Computed values

| formula | symmetry | system | method | remark | result | experiment |
|---|---|---|---|---|---|---|
| HfO2 | Pca21 | (100) surface, 10.4 Å film | vdW-DF-cx | doubtful: it includes the strain energy of another functional's geometry | surface energy 1.83 J/m² | - |
| tetragonal CaCoNiAs2 | I-4m2, tetragonal | - | MACE-MPA-0 (machine-learned potential) | - | shear modulus (Hill average) 32.49 GPa; Young's modulus (Hill average) 84.84 GPa; elastic constant C11 153.8 GPa; elastic constant C12 38.10 GPa; elastic constant C13 49.14 GPa; elastic constant C33 90.05 GPa | - |
| monoclinic Mg4PdZn (1 0 0) surface | C2/m, monoclinic | thickness t = 5.1 Å | PET-OMat-S (machine-learned potential) | - | surface energy 0.64 J/m² | - |
| beta-Si3N4 (0001) surface | - | thickness t = 4.4 Å | GGA-PBE | - | mean distance to the nearest neighbour 1.675 Å; distance between the film's outermost nuclei 3.613 Å; shortest distance between two atoms 1.616 Å | - |
| ScGaN2 | C2/m | - | GGA-PBE | - | formation energy -0.91 eV per atom | - |
| orthorhombic RuPdSi2 | Pmn21, orthorhombic | Zn substituting for Ru, Zn doping level: 12.5% | HSEsol | - | computed gap between filled and empty levels 0.122 eV | - |
| tetragonal NiCoPtAl3 | P4mm, tetragonal | - | GGA-PBE | - | formation energy -0.72 eV per atom | - |
| orthorhombic SnF2 (0 0 1) surface | - | thickness t = 8.2 Å | GGA-PBEsol | - | surface energy 0.08 J/m² | - |
| orthorhombic FeNiB2 (0 1 0) surface | Amm2, orthorhombic | thickness t = 8.6 Å | GGA-PBEsol | - | surface energy 3.32 J/m² | - |
| TiAu3 | I4/mmm | (100) surface, 6.4 Å film | GGA-PBE | - | work function 4.76 eV | - |
| β-GaAlO3 | - | Cl substituting for O (next to 3 Al and 1 Ga), Cl doping level: 8.33% | vdW-DF-C09 | - | computed widest gap near the Fermi level 2.412 eV; computed gap between filled and empty levels 0.000 eV | GaAlO3 (alloy, R-3c): band gap = 6.45 eV (film, XPS energy-loss onset) |
| rhombohedral PbSnSSe | R3m, rhombohedral | - | GGA-PBEsol | - | shear modulus (Hill average) 32.33 GPa; Young's modulus (Hill average) 81.70 GPa; elastic constant C11 98.24 GPa; elastic constant C12 29.40 GPa; elastic constant C13 45.00 GPa; elastic constant C33 83.28 GPa | - |